crystal  space group  case  method  result  experiment
TiRuCN  P3m1  -  PBEsol  ρλ figure of merit for basal-plane transport 11.84 10⁻¹⁶ Ω m²; ρ × λ parallel to the c axis 24.77 10⁻¹⁶ Ω m²  -
rocksalt NbC  -  pressurized to 5 GPa  PBEsol  volume per atom 10.8 Å3/atom  NbC (Fm-3m) at ambient pressure: volume 11.16 Å³/atom (diffraction)
half-Heusler LiZnP  -  -  WC  volume per atom 15.4 Å3/atom  volume 16.08 Å³/atom (diffraction)
MoPdSi2  P4/mmm, No. 123  -  PET-OMat-S (machine-learned potential)  volume per atom 14.2 Å3/atom  -
TaNbSi2  Fm-3m, No. 225  -  PBEsol  density of states within about 0.2 eV of the Fermi energy 0.759 states/eV per atom; average v_F 4.818 10⁵ m/s; orientationally averaged unscreened plasma frequency 6.075 eV; bulk resistivity × MFP, directional mean 7.651 10⁻¹⁶ Ω m²  -
ScPb3S4  Pm-3m  -  PBEsol  Debye temperature (elastic) 231.9 K  -
full-Heusler HfPd2In  -  -  PET-OMAD-S (machine-learned potential)  bulk modulus B 151 GPa  -
L12 TaRh3  Pm-3m  -  LDA  VRH Poisson's ratio 0.258; longitudinal sound speed in the polycrystalline material 6.125 km/s; v_t (polycrystal) 3.497 km/s; Debye temperature (elastic) 480.2 K  -